Calculated properties

formula, symmetry, system, theory, remark, result, measured
cubic Ca-Li compound CaLi2, Fd-3m, on the lattice of CaAl2, r²SCAN, -, electrical resistivity at 300 K 24 μΩ·cm, -
SrRhGe2Si, I4mm, -, DFT-LDA, -, mean atomic volume 19 A^3/atom, -
hexagonal yttrium zirconium boride YZrB4, P6/mmm, -, DFT-LDA, -, formation energy from the elements -0.9 eV atom⁻¹, -
tetragonal Al-Zr-Zn compound AlZrZn2, P4/mmm, -, SOGGA, without LO-TO splitting, ω_max(Γ) 261 cm^-1, -
K3H2F, Immm, -, HSE, -, calculated direct band gap 5.168 eV; hole effective mass (harmonic mean over directions) 1.762 m0; G_Hill 13.08 GPa; E_Hill 31.82 GPa; Poisson's ratio (Voigt–Reuss–Hill average) 0.216; polycrystalline longitudinal sound velocity 4.493 km/s, -
monoclinic potassium magnesium copper sulfide KMgCuS2, P2/c, -, vdW-DF-C09, -, hole effective mass (harmonic mean over directions) 1.364 m0, -
orthorhombic Al2 Se3 Sr1 Te1, Aem2, -, GGA-PBEsol, -, formation energy from the elements -1.1 eV atom⁻¹, -
Sr2RuGa, R3m, at 4.5 GPa, r²SCAN, -, lattice parameter a 4.195 Å; lattice constant c 22.61 Å; density 5.002 g/cm3; ⟨d_NN⟩ 2.798 Å; d_min(Ru–first shell) 2.422 Å; d_max from Ru to its first coordination shell 2.422 Å, -
RbK5P2, P3m1, -1.5% biaxial strain in the (0001) plane, DFT-LDA, -, mean atomic volume 32 A^3/atom, -
trigonal strontium molybdenum fluoride SrMoF6, P312, +1.6% biaxial strain in the (11-20) plane, mBJ, -, largest atomic spin magnetic moment 1.731 μB, -
tetragonal Ge1 K2 Mg1 Te4, I-42m, -, GGA-PBEsol, -, formation energy from the elements -0.7 eV atom⁻¹, -
monoclinic rubidium potassium gold phosphide RbKAuP, P21/m, -, DFT-LDA, -, hole effective mass (harmonic mean over directions) 1.240 m0, -
ScRh2NiB, P4/mmm, +1.5% biaxial strain in the (110) plane, r²SCAN, -, mean atomic volume 13 A^3/atom, -
rhombohedral indium aluminum phosphide In3Al4P7, R3m, +1.2% uniaxial strain along [1-100], GGA-PBEsol, without LO-TO splitting, ω_max(Γ) 458 cm^-1, -
Na3HF2, Immm, -0.8% uniaxial strain along [001], r²SCAN, -, total energy per atom referenced to zero strain 0.178 meV per atom; stress along the uniaxial loading direction (positive for tension) -0.570 GPa, -
B2CSe, I-42d, -, HSE, -, calculated band gap 1.6 eV, -
15R-zinc monosulfide, R3m, -0.8% biaxial strain in the (0001) plane, r²SCAN, -, mean atomic volume 19 A^3/atom, "unstrained ZnS (15-layer polytype, R3m): volume 19.85 Å³/atom (diffraction)"
CuIn2SbSe2, I-4m2, -, HISS, -, calculated band gap 0.7 eV, -
tetragonal Pd-Ni-Zn-Cd compound Pd2Ni4ZnCd5, I4/mmm, -, r2SCAN-L, -, calculated band gap 0.0 eV, -
cubic Ni-In-Sn compound Ni4InSn7, P-43m, -, SCAN, -, formation energy from the elements -0.2 eV atom⁻¹, -
orthorhombic strontium nickel silver silicide Sr2NiAgSi6, Amm2, -, SG4, -, electronic density of states near the Fermi level (within about 0.4 eV) 0.306 states/eV per atom; enthalpy of mixing ΔH_mix from the I4mm end members SrAgSi3 and SrNiSi3 -6.784 meV per atom, -
orthorhombic Mg-Rh-In compound Mg2Rh3In, Cmmm, -0.75% uniaxial strain along [100], HSE, without LO-TO splitting, ω_max(Γ) 308 cm^-1, -
trigonal vanadium tungsten aluminum carbide V3WAl2C2, P3m1, -, optB88-vdW, -, electronic density of states near the Fermi level (within about 0.2 eV) 0.560 states/eV per atom, -
cubic cobalt gallium germanide CoGaGe, F-43m, -, r²SCAN, -, formation energy from the elements -0.1 eV atom⁻¹, -
CuIrSiS4, Imma, -, GGA-PBEsol, doubtful, "average ε_∞ 11.20; lattice thermal conductivity at 300 K, averaged over x, y and z 20.23 W/(m·K); direction-averaged lattice contribution to the thermal conductivity at 300 K with every element isotopically pure 20.39 W/(m·K); mean long-wavelength refractive index 3.347", -
K2HgSnSe4, I-42m, +3% biaxial strain in the (001) plane, r2SCANh, -, calculated direct band gap 2.579 eV; total energy per atom referenced to zero strain 7.127 meV per atom; mean in-plane stress (negative in compression) 1.278 GPa, -
hexagonal As1 Cu2 P1 Sr2, P-6m2, -, GGA-PBEsol, -, mean atomic volume 21 A^3/atom, -
Ti3MoSi2, Fmm2, +2% uniaxial strain along [010], r2SCAN+SOC, -, calculated band gap 0.0 eV, -
orthorhombic Ta-Pt compound TaPt5, Cmmm, at 8 GPa, r²SCAN, -, electronic density of states near the Fermi level (within about 0.2 eV) 0.675 states/eV per atom, -
trigonal La1 O6 Sb1 Sn1, P312, -, r²SCAN, -, average electron effective mass 0.46 m0, -
HP-clinoenstatite magnesium metasilicate, -, at 2 GPa, HSE, -, calculated direct band gap 6.880 eV, "MgSiO3 (enstatite, Pbca) at ambient pressure: band gap 8.8 eV (300 K, normal-incidence specular reflectance)"
monoclinic cesium lead bromide Cs2PbBr4, C2/m, -2% biaxial strain in the (010) plane, r²SCAN, -, lattice parameter a 13.73 Å; b 4.717 Å; lattice constant c 9.410 Å; density 4.757 g/cm3; ⟨d_NN⟩ 3.201 Å; d_min(Pb–first shell) 2.997 Å, -